PET-MAD-S 1.6 (machine-learned potential) predicts that Ti3TaGa2C2 (space group P3m1) has a V/N of 14 Å³ per atom.
Experiment gives ScRh3 (Pm-3m) a formation enthalpy of -207 kJ/mol (give or take 0.015, by direct synthesis calorimetry). PBEsol predicts that L12 ScRh3 has an E_form of -0.6 eV per atom.